crystal, symmetry, theory, mean atomic volume [Å³/atom], experiment
NbVO5, Cm, DFT (r2SCAN), 13.1, -
Au₅Ag, #12, DFT-PBE, 17.9, -
TlVO₃ (thallium metavanadate), #57, DFT (r2SCAN), 16.7, -
Mg₄ZnO₅, #166, SevenNet-l3i5 (machine-learned potential), 9.8, -
La₃YAl₄O₁₂, #229, r2SCAN+D3(BJ)-ATM, 10.6, -
orthorhombic lanthanum gallate, #62, PET-MAD-S 1.6 (machine-learned potential), 11.8, volume 11.78 Å³/atom (diffraction)
Bi₃SbTe₆, #6, PET-MAD-S 1.6+D3(BJ) (machine-learned potential), 34.5, -
HfZr₂SnSe₈, #12, r2SCAN+rVV10, 25.9, -
SnGe, #51, RPBE, 31.7, -
WMoReS₆, #8, r2SCAN+D3(BJ), 17.9, -
tetragonal sodium tantalate, -, DFT-PBEsol, 11.9, NaTaO3 (Pnma): volume 12.54 Å³/atom (diffraction)
NaScNCl, R3m, DFT-PBEsol, 15.7, -
KNa₅Au₂O₂, #139, DFT-PBEsol, 20.3, -
InGa₃Sb₄, #215, DFT-PBE, 31.6, -
LuTaO4, P2/c, DFT-PBE, 12.6, volume 11.92 Å³/atom (diffraction)
Sr₃Ca₃Au₂Hg₂, #38, DFT-PBEsol, 30.4, -
Mg₃Au, #194, MACE-MPA-0 (machine-learned potential), 20.4, volume 19.72 Å³/atom (diffraction)
trirutile-type MgBi₂O₆, -, DFT (r2SCAN), 12.7, -
ZnCd3S3Se, Amm2, DFT (r2SCAN), 24.7, -
LaCu₂InO₄, #12, SevenNet-l3i5 (machine-learned potential), 16.2, -
Ce2SiGe, Pmn21, DFT (LDA), 22.4, -
3C-SiC, F-43m, DFT (r2SCAN), 10.4, volume 10.35 Å³/atom (diffraction)
YScSi₂O₇, #5, DFT-PBE, 12.5, -
TaAsCl, #160, PBE+D3(BJ), 19.3, -